Within r2SCAN+rVV10, Sr2CuTeO6 (I4/mmm) (on the lattice of Ba2CuTeO6) is found to have a DOS within ~0.2 eV of E$_{F}$ of 0.063 states/eV per atom, an electron spin polarization in an energy window around E$_{F}$ of -100 % and a largest on-site spin moment of 0.693 μB. In experiments on unstrained Sr2CuTeO6 (tetragonal double perovskite, I4/m), the ordered moment is 0.69 μB (powder, for Cu, 1.5 K, neutron diffraction).
Bi$_{2}$Zn$_{3}$MgS (P4/mmm, no. 123) was studied in LAK, where its DOS within ~0.2 eV of E$_{F}$ equals 0.324 states/eV per atom.